First-principles data

gamma-Nb₄N₃ (I4/mmm) / PET-OMat-S (machine-learned potential) / formation energy -0.9 eV per atom
MnIrGa₂ (P4/mmm), uniaxial strain ε = -0.5% along [100] / GGA-PBEsol / net magnetic moment 0.6 μB per atom
HfZrO4 (P-4m2), +1.2% biaxial strain in the (001) plane / HSE / calculated smallest direct gap 5.803 eV
Ba₂SrIrO₆ (Fm3̄m), uniaxial strain ε = -1% along [001] / r²SCAN (remark: not the ground state) / largest spin moment on one atom 1.650 μB
tetragonal BaNi₂As₂ (I4/mmm), under 16 GPa pressure / PW91 / density of states at the Fermi level 0.534 states/eV per atom
hexagonal ZnSe, -1.2% biaxial strain parallel to (101̄0) / GGA-PBE (remark: without LO-TO splitting) / highest zone-center phonon frequency 210 cm⁻¹ [experimental value: unstrained ZnSe (zinc blende, F-43m): highest zone-centre phonon = 205 cm⁻¹ (powder, 300 K, Raman scattering)]
GeBi₂S₂Te₂ (Cm) / r²SCAN / calculated smallest direct gap 0.448 eV
MoCo (Pm3̄m) / PET-OMat-S (machine-learned potential) / volume 13 Å³ per atom
spinel GeNi₂O₄ / revTPSS / largest spin moment on one atom 1.585 μB [experimental value: ordered moment = 2.2 μB (cubic, for Ni, 4.2 K)]
TaNbP₂ (Cm) / PET-OMAD-S (machine-learned potential) / bulk modulus 189 GPa
Pb₂NbZrO₆ (P4/mmm), +1% biaxial strain parallel to (001) / r²SCAN / density of states within about 0.2 eV of the Fermi level 0.368 states/eV per atom / energy relative to the unstrained cell 2.898 meV/atom / mean in-plane stress, positive in tension 3.176 GPa
Ca₂AuGe (Amm2) / GGA-PBE (remark: doubtful: it includes the strain energy of another functional's geometry) / formation energy -0.7 eV per atom
Ni₈Ge₃Si₅ (Cm), uniaxial strain ε = -1.6% along [010] / GGA-PBEsol / density of states within about 0.4 eV of the Fermi level 0.291 states/eV per atom / energy relative to the unstrained cell 1.144 meV/atom / uniaxial stress, positive in tension -1.546 GPa
ZrSiC2 (P63mc), +2% biaxial strain in the (0001) plane / GGA-PBEsol (remark: without LO-TO splitting) / highest zone-center phonon frequency 790 cm⁻¹
Sc₈AlInN₁₀ (P2/m), +3% biaxial strain parallel to (001) / DFT-LDA / lattice constant a 5.595 Å / lattice constant b 3.229 Å / lattice constant c 12.62 Å / density 4.721 g/cm³ / mean distance to the nearest neighbour 2.210 Å / shortest distance from In to its first shell of neighbours 2.276 Å
InAlO3 (C2/m) / WC (remark: doubtful: it includes the strain energy of another functional's geometry) / formation energy -2.2 eV per atom
FeCo₂Pt (Cm), uniaxial strain ε = +1.5% along [001] / GGA-PBEsol / net magnetic moment 1.7 μB per atom
Mo₄S₃Se₃Te₂ (Pm) / PBE+D3(BJ) (remark: doubtful) / mean electron effective mass 0.53 electron masses
PbGeCSi (P3m1), under 6 GPa pressure / rev-vdW-DF2 / lattice constant a 3.500 Å / lattice constant c 21.18 Å / density 7.093 g/cm³ / mean distance to the nearest neighbour 2.196 Å / shortest distance from Ge to its first shell of neighbours 2.281 Å / longest distance from Ge to its first shell of neighbours 2.416 Å
K5Cl4I (P4/mmm) / GGA-PBE / shear modulus (Hill average) 5.48 GPa / Young's modulus (Hill average) 14.41 GPa / elastic constant C11 21.09 GPa / elastic constant C12 10.63 GPa / elastic constant C13 3.96 GPa
CSi9 (Cm), -3.6% uniaxial strain along [001] / GFN1-xTB (tight binding) / volume 19 Å³ per atom
L12 PdFe₃ (Pm3̄m), ↑↓↑↓ spin stacking of (111) planes / GGA-PBE / density of states within about 0.4 eV of the Fermi level 1.610 states/eV per atom / largest spin moment on one atom 2.426 μB / energy relative to the ferromagnetic start 187.4 meV per Fe atom
CrNbS₂O₁₀ (P4) / GGA-PBEsol / net magnetic moment 0.2 μB per atom
SiGe (Cm) / r²SCAN (remark: doubtful: it includes the strain energy of another functional's geometry) / formation energy 0.0 eV per atom
HfSnSi2O8 (I-4m2), -0.5% uniaxial strain along [001] / GGA-PBEsol / lattice constant a 6.572 Å / lattice constant c 5.995 Å / density 6.173 g/cm³ / mean distance to the nearest neighbour 1.720 Å / shortest distance from Sn to its first shell of neighbours 2.110 Å / longest distance from Sn to its first shell of neighbours 2.260 Å
Hf₆S₁₀TeSe, isolated sheet, in-plane strain: +1%, biaxial / GGA-PBE / mean distance to the nearest neighbour 2.579 Å / height between the outermost atoms 3.372 Å / shortest distance from Te to its first shell of neighbours 2.910 Å / longest distance from Te to its first shell of neighbours 2.924 Å
zinc-blende AlN, uniaxial strain ε = +2.4% along [111] / PBE0 / calculated band gap 5.2 eV [experimental value: unstrained AlN (zincblende, F-43m): band gap = 5.4 eV (298 K)]
MgZnSe2 (Cmmm) / GGA-PBE / volume 26 Å³ per atom
TaNbN₂ (Pmm2), +4.5% shear, axes [100] and [001] / r²SCAN / density of states within about 0.2 eV of the Fermi level 0.046 states/eV per atom
InAlN₂ (Pmn2₁), +3% biaxial strain parallel to (001) / HSE / calculated smallest direct gap 1.971 eV [experimental value: Al0.5In0.5N (alloy, wurtzite, P63mc): optical gap = 2.56 eV (film, sputtered on sapphire, degenerate n-type 10^20-10^21 cm-3, Burstein-Moss shifted)]
HfTa3N4 (P4/mmm) / GGA-PBE / density of states at the Fermi level 0.403 states/eV per atom
HoRu₂Ge₂ (I4/mmm) / PET-OMat-S (machine-learned potential) / formation energy -0.6 eV per atom